DFT results

crystal, symmetry, case, theory, volume [Å³/atom], experiment
SnTaAsO6, P312, -, DFT-PBEsol, 11.8, -
ZrTl₃Y₃Te₈, #166, -, DFT-PBEsol, 34.0, -
chalcopyrite CuBSe₂, -, -1.5% uniaxial strain along [001], PBEsol+D3, 16.5, -
Ru₂MoSi, #123, -, DFT-r2SCAN, 13.4, -
VNO₂F₆, #65, at 4 GPa, r2SCAN+D3(BJ)-ATM, 10.9, -
Heusler Co2MnSb, Fm-3m, at 3 GPa, DFT (LDA), 12.4, -
In₂Au₂Sb, #164, -, DFT-r2SCAN, 24.1, -
AlCu, P6/mmm, -2.4% uniaxial strain along [1-100], r2SCAN+D4, 14.6, unstrained AlCu (C2/m): volume 14.03 Å³/atom (diffraction)
Hf2Zr4B3C, C2, -, DFT-r2SCAN, 16.6, -
tetragonal barium metaplumbate, -, +2% biaxial strain in the (100) plane, MACE-MPA-0 (machine-learned potential), 16.8, unstrained BaPbO3 (C2/m): volume 15.47 Å³/atom (diffraction)
Nb4Mo3Ir, Pmmm, -, DFT-HSE06, 16.3, -
L12 AlCu₃, -, -, DFT-r2SCAN, 12.1, -